We ran DFT-HSE06 on Sn3S2Se2Te2 in P3m1 and found that its mean density of states in a window of roughly ±0.2 eV centred on E_F is 0.155 states/eV per atom.
We ran DFT-r2SCAN on MgCdZn4Se2Te4 in C222 and found that its volume per atom is 28 Å³/atom.
We ran DFT-HSE06 on Rh3As2 in P-3m1 and found that its lowest zone-centre optic mode frequency (negative when imaginary) is 76.49 cm^-1.
When SnS2 (P-3m1) at ambient pressure is measured, the highest zone-centre phonon is 339 cm⁻¹ (single crystal, room-temperature far-infrared reflectivity). We ran r2SCAN+D3(BJ) on 4H-SnS2 (at a pressure of 6 GPa) (remark: without LO-TO splitting) and found that its highest optical phonon frequency at Γ is 385 cm^-1.
We ran DFT-r2SCAN on LiMoOsIn in F-43m (remark: without LO-TO splitting) and found that its highest optical phonon frequency at Γ is 413 cm^-1.
When LiSbSe2 in R-3m is calculated with DFT-PBEsol (remark: without LO-TO splitting), the highest optical phonon frequency at Γ is 247 cm^-1.
When AgLaZnIn2 in I-4m2 is calculated with DFT-PBEsol (remark: without LO-TO splitting), the highest optical phonon frequency at Γ is 182 cm^-1.
When TiIr2Ga in Fm-3m is calculated with DFT-r2SCAN, the lowest zone-centre optic mode frequency (negative when imaginary) is -51.53 cm^-1.
We ran B3LYP on Al3PAs2 in Imm2 (+3% biaxial strain in the (001) plane) and found that its calculated minimum vertical band gap is 3.027 eV.
When half-Heusler MgCuSb in F-43m is calculated with rSCAN, the calculated energy band gap is 0.0 eV.
When Ta2Mn3Si in R-3m is calculated with OFR2, the ΔH_f is -0.5 eV per atom.
We ran DFT-PBEsol on Ca3Ga3Ge2SbO14 in P321 and found that its ΔH_f is -2.2 eV per atom.
When Ba2Ga3Si in P6/mmm is calculated with rSCAN, the mean density of states in a window of roughly ±0.4 eV centred on E_F is 0.434 states/eV per atom.
When Ba2LuAsO6 in Fm-3m is calculated with MACE-MPA-0 (machine-learned potential), the ΔH_f is -2.8 eV per atom.
When ScTi2N3 in P-3m1 (using the ScHf2N3 cell parameters) is calculated with r2SCAN+SOC, the mean density of states in a window of roughly ±0.2 eV centred on E_F is 0.374 states/eV per atom.
When Fe7Al2 in P-3m1 (+1.2% biaxial strain in the (0001) plane) is calculated with DFT-HSE06, the net spin moment is 2.2 μB/atom.
When SrPt2Cu3 in P6/mmm is calculated with DFT-PBEsol, the mean density of states in a window of roughly ±0.2 eV centred on E_F is 0.396 states/eV per atom, the arithmetic mean of the Voigt and Reuss shear moduli is 54.11 GPa, the aggregate Young's modulus Y (VRH) is 142.4 GPa, the elastic tensor component C11 is 174.1 GPa, the elastic tensor component C12 is 86.48 GPa and the elastic tensor component C13 is 99.41 GPa.
We ran PET-MAD-S 1.6 (machine-learned potential) on Au2CuZn4 in R-3m (remark: without LO-TO splitting) and found that its highest optical phonon frequency at Γ is 177 cm^-1.
When Zn2SnGePAs3 in P1 is calculated with MACE-MPA-0 (machine-learned potential), the speed of sound (shear waves, polycrystal) is 2.363 km/s and the elastic Debye temperature θ_D is 272.6 K.
When B3PAsSb in P3m1 (at a pressure of 2 GPa) is calculated with sX-LDA, the volume per atom is 14 Å³/atom.
When Mg2YIr2 in I4/mmm is calculated with MS0, the volume per atom is 19 Å³/atom.
We ran DFT-PBEsol on RbLiCd3O4 in Cm and found that its elastic Debye temperature θ_D is 283.1 K.
When SnPbSi in P3m1 is calculated with DFT (LDA), the ΔH_f is 0.2 eV per atom.
We ran DSH on Sn3Ge2S10 in P-3m1 (-2.4% biaxial strain in the (0001) plane) and found that its calculated minimum vertical band gap is 2.152 eV.
When Zr2Ti2GeSi in P4mm (-1% biaxial strain in the (001) plane) is calculated with HISS, the calculated energy band gap is 0.0 eV.
We ran DFT-r2SCAN on BaLaZn2Si2 in P-3m1 and found that its ΔH_f is -0.6 eV per atom.
When Rh7Ga in Fm-3m (uniaxial strain ∥ [001]: +2.4%) is calculated with DFT-HSE06, the lowest zone-centre optic mode frequency (negative when imaginary) is 112.9 cm^-1.
We ran DFT-HSE06 on YAu2 in I4/mmm and found that its calculated energy band gap is 0.0 eV.
When V3TaRu2 in P4/mmm is calculated with r2SCAN+SOC, the volume per atom is 14 Å³/atom.
When HfTaPt10 in C2/m is calculated with DFT-PBEsol, the mean density of states in a window of roughly ±0.4 eV centred on E_F is 0.734 states/eV per atom, the arithmetic mean of the Voigt and Reuss shear moduli is 95.86 GPa, the aggregate Young's modulus Y (VRH) is 257.2 GPa, the highest Gamma-point phonon wavenumber of the calculated cell is 187.0 cm^-1, the alloy formation enthalpy from the Cmmm parent compounds TaPt5 and HfPt5 is -0.397 meV per atom and the Poisson's ratio (Hill) is 0.342.
We ran DFT-PBEsol on La5NaS8 in I-4 and found that its elastic tensor component C33 is 137.7 GPa, its elastic tensor component C44 is 34.82 GPa, its Poisson's ratio (Hill) is 0.275, its longitudinal acoustic velocity (polycrystalline average) is 4.963 km/s, its speed of sound (shear waves, polycrystal) is 2.763 km/s and its elastic Debye temperature θ_D is 322.9 K.
When Sb2O2Te in I4/mmm is calculated with DFT-HSE06 (remark: without LO-TO splitting), the highest optical phonon frequency at Γ is 378 cm^-1.